{"formula": "monoclinic CdHg3Se2STe", "sg": "Cm, #8", "xc": "GGA-PBEsol", "atomic volume [Å³ per atom]": 29.1}
{"formula": "tetragonal PtNi5Sn2", "sg": "I4/mmm, #139", "xc": "r²SCAN", "a-axis length [Å]": 5.365, "c-axis lattice parameter [Å]": 7.383, "D_calc [g cm⁻³]": 11.34, "mean NN distance [Å]": 2.647}
{"formula": "trigonal InAl2SbAs2", "sg": "P3m1, #156", "xc": "GGA-PBEsol", "remark": "without LO-TO splitting", "highest Γ-point phonon frequency [cm-1]": 360}
{"formula": "monoclinic InSb", "sg": "P21/m, #11", "xc": "PET-OMat-S (machine-learned potential)", "atomic volume [Å³ per atom]": 28.5, "measured": "InSb (F-43m): volume 34.12 Å³/atom (diffraction)"}
{"formula": "cubic Sn3P4", "sg": "P-43m, #215", "xc": "PBEsol on HSE06 bands with spin–orbit coupling", "directionally averaged electron mobility at 300 K [cm²/(V s)]": 210.2, "p-type carrier mobility at 300 K (orientational average) [cm²/(V s)]": 55.37}
{"formula": "trigonal MgCdZn2Te4", "sg": "P3m1, #156", "xc": "r²SCAN+D3(BJ)", "conduction-band effective mass [mₑ]": 0.13}
{"formula": "cubic YCo4Ga", "sg": "F-43m, #216", "case": "-1% uniaxial strain along [001]", "xc": "HSE", "magnetic moment per atom [μB/atom]": 1.21, "measured": "unstrained YCo4Ga (alloy, P6/mmm): saturation moment per atom 0.7167 μB (4 K, magnetisation to 9 T)"}
{"formula": "rhombohedral Rb3LaCl6", "sg": "R-3, #148", "xc": "optPBE-vdW", "atomic volume [Å³ per atom]": 37.8}
{"formula": "orthorhombic ordered PbSe0.25Te0.75", "sg": "Pmmm, #47", "xc": "MACE-MPA-0 (machine-learned potential)", "atomic volume [Å³ per atom]": 34.2}
{"formula": "orthorhombic Hf2TiN", "sg": "Immm, #71", "xc": "GGA-PBEsol", "atomic volume [Å³ per atom]": 15.9}
{"formula": "tetragonal MgAg2SiSe4", "sg": "I-4, #82", "xc": "GGA-PBEsol", "atomic volume [Å³ per atom]": 24.5}
{"formula": "rhombohedral YLuAl2O6", "sg": "R-3, #148", "xc": "mBEEF", "calculated band gap [eV]": 5.49}